Calculated properties

MnFeCoNi (Pmm2), (001) biaxial strain, ε∥ = +1.6%, ε⊥ = 0 by DFT-PBEsol -> density of states within about 0.2 eV of the Fermi energy 1.247 states/eV per atom, Fermi velocity averaged over the Fermi surface 2.219 10⁵ m/s, near-EF spin polarization 32.92 %, largest local spin magnetic moment μ_spin 2.207 μ_B, average in-plane normal stress (+ tensile, − compressive) 9.188 GPa
MnPtSb (P42/mmc) by rev-vdW-DF2 -> density of states within about 0.2 eV of the Fermi energy 0.475 states/eV per atom, near-EF spin polarization -15.14 %, largest local spin magnetic moment μ_spin 3.947 μ_B; vs experiment: MnPtSb (F-43m): ordered moment 4.02 μB (for Mn, XMCD sum rules)
TiTaNbN3 (Imm2), biaxially strained by +1.2% in the (010) plane by DFT-PBEsol -> density of states within about 0.2 eV of the Fermi energy 0.429 states/eV per atom, E(ε) − E(0) 6.515 meV atom⁻¹, average in-plane normal stress (+ tensile, − compressive) 8.461 GPa
LiPdIn2 (Fm-3m) by DFT-r2SCAN -> density of states within about 0.2 eV of the Fermi energy 0.250 states/eV per atom, Fermi velocity averaged over the Fermi surface 11.12 10⁵ m/s
WMoCo6 (P-6m2), -1% uniaxial strain along [0001] by DFT-PBE -> density of states within about 0.2 eV of the Fermi energy 0.688 states/eV per atom, near-EF spin polarization -17.87 %, largest local spin magnetic moment μ_spin 0.378 μ_B, E(ε) − E(0) 1.734 meV atom⁻¹, σ (uniaxial, tension positive) -4.567 GPa
TaTi3Si4 (Pmmm), +4.5% biaxial strain in the (001) plane, other dimensions held by DFT-PBEsol -> density of states within about 0.2 eV of the Fermi energy 0.654 states/eV per atom, E(ε) − E(0) 49.90 meV atom⁻¹, average in-plane normal stress (+ tensile, − compressive) 11.21 GPa
ordered Hf0.5Ti0.5NbN2 (P2/m) by LAK -> density of states within about 0.2 eV of the Fermi energy 0.403 states/eV per atom
CuSn (P6/mmm), biaxially strained by -1.2% in the (0001) plane by DFT (LDA) -> density of states within about 0.2 eV of the Fermi energy 0.387 states/eV per atom, E(ε) − E(0) 2.788 meV atom⁻¹, average in-plane normal stress (+ tensile, − compressive) -1.793 GPa
delafossite PdCrO2 by DFT (LDA) (remark: not the ground state; doubtful) -> density of states within about 0.2 eV of the Fermi energy 0.563 states/eV per atom, near-EF spin polarization 28.46 %
bct Sn (I4/mmm) by DFT-PBEsol -> density of states within about 0.2 eV of the Fermi energy 0.522 states/eV per atom, Fermi velocity averaged over the Fermi surface 15.51 10⁵ m/s, modulus of rigidity (Hill average) 7.57 GPa, Young's modulus E in the Hill approximation 21.64 GPa, C11 66.39 GPa, C12 51.86 GPa; vs experiment: Sn (I41/amd): Young's modulus 50 GPa; Sn (β (tetragonal), I41/amd): shear modulus 20.6 GPa
C15 TaV2 by AM05 -> density of states within about 0.2 eV of the Fermi energy 1.541 states/eV per atom
CsCl-type LiAu (Pm-3m) by DFT-PBE -> density of states within about 0.2 eV of the Fermi energy 0.239 states/eV per atom
beta-brass (CuZn) by RPBE -> density of states within about 0.2 eV of the Fermi energy 0.251 states/eV per atom, Fermi velocity averaged over the Fermi surface 13.58 10⁵ m/s
VFeB (P-62m) by DFT-PBEsol -> density of states within about 0.2 eV of the Fermi energy 0.825 states/eV per atom, near-EF spin polarization 22.60 %
K2HgAs (P63/mmc) by DFT-PBE -> density of states within about 0.2 eV of the Fermi energy 0.491 states/eV per atom
NiTe, 2D slab, in-plane εxx = εyy = +2.4% by DFT-PBE -> density of states within about 0.2 eV of the Fermi energy 0.918 states/eV per atom, avg. in-plane σ2D (tension > 0) 1.052 N/m
ordered Mn3Sn0.5Ge0.5C (P4/mmm) by DFT-PBE -> density of states within about 0.2 eV of the Fermi energy 0.732 states/eV per atom, near-EF spin polarization -38.75 %, largest local spin magnetic moment μ_spin 1.232 μ_B
PtNi3Si4 (R3), biaxially strained by -3% in the (0001) plane by DFT-PBEsol -> density of states within about 0.2 eV of the Fermi energy 0.400 states/eV per atom, E(ε) − E(0) 14.21 meV atom⁻¹, average in-plane normal stress (+ tensile, − compressive) -6.523 GPa
fcc Cu by DFT-PBEsol -> density of states within about 0.2 eV of the Fermi energy 0.298 states/eV per atom, Fermi velocity averaged over the Fermi surface 10.87 10⁵ m/s
Al3Cu (Pm-3m) by DFT-PBEsol (remark: doubtful) -> density of states within about 0.2 eV of the Fermi energy 0.359 states/eV per atom, Fermi velocity averaged over the Fermi surface 12.13 10⁵ m/s
β-NiAl by DFT-r2SCAN -> density of states within about 0.2 eV of the Fermi energy 0.400 states/eV per atom, Fermi velocity averaged over the Fermi surface 7.555 10⁵ m/s, melting point 2067 K; vs experiment: melting point 1955 K (differential thermal analysis)
ThInTe (P4/nmm), using the ThBiTe cell parameters by TPSS -> density of states within about 0.2 eV of the Fermi energy 0.603 states/eV per atom
HfWN2 (P-6m2), -1.6% [0001] uniaxial strain by DFT-PBEsol -> density of states within about 0.2 eV of the Fermi energy 0.357 states/eV per atom
cubic CaNbO3 by DFT-PBEsol (remark: doubtful) -> density of states within about 0.2 eV of the Fermi energy 0.236 states/eV per atom
ordered FeCo2In0.5Al0.5 (R-3m) by DFT-PBE (remark: doubtful) -> density of states within about 0.2 eV of the Fermi energy 0.287 states/eV per atom, near-EF spin polarization 50.02 %
delta-TiN by DFT-PBEsol -> density of states within about 0.2 eV of the Fermi energy 0.400 states/eV per atom, Fermi velocity averaged over the Fermi surface 7.371 10⁵ m/s, modulus of rigidity (Hill average) 200.2 GPa, Young's modulus E in the Hill approximation 491.8 GPa, C11 642.5 GPa, C12 131.6 GPa; vs experiment: shear modulus 173 GPa (Brillouin scattering), Young's modulus 450 GPa (298 K), C11 631 GPa (cubic), C12 165 GPa (cubic)
Hf4C3N (R-3m), biaxially strained by +0.5% in the (0001) plane by DFT-r2SCAN -> density of states within about 0.2 eV of the Fermi energy 0.139 states/eV per atom
Pd3Ag3Sn2 (Pmm2), biaxially strained by -2.4% in the (100) plane by DFT-PBE -> density of states within about 0.2 eV of the Fermi energy 0.394 states/eV per atom
ordered W0.5Mo0.5 (Cmme), biaxially strained by +3% in the (100) plane by revPBE -> density of states within about 0.2 eV of the Fermi energy 0.566 states/eV per atom, Fermi velocity averaged over the Fermi surface 6.815 10⁵ m/s
Nb (Fm-3m) by DFT (LDA) -> density of states within about 0.2 eV of the Fermi energy 1.468 states/eV per atom, Fermi velocity averaged over the Fermi surface 5.262 10⁵ m/s
TlGaBi2 (P3m1), using the InGaBi2 cell parameters by DFT-PBE -> density of states within about 0.2 eV of the Fermi energy 0.203 states/eV per atom
BiFeO3 (R3m) by DFT-PBEsol -> density of states within about 0.2 eV of the Fermi energy 0.558 states/eV per atom, near-EF spin polarization -59.48 %, largest local spin magnetic moment μ_spin 2.842 μ_B; vs experiment: BiFeO3 (R3c): ordered moment 3.9 μB (for Fe, give or take 0.2, including the spin that spreads onto neighbouring oxygen, at 5 K, by inelastic neutron scattering, on a single crystal)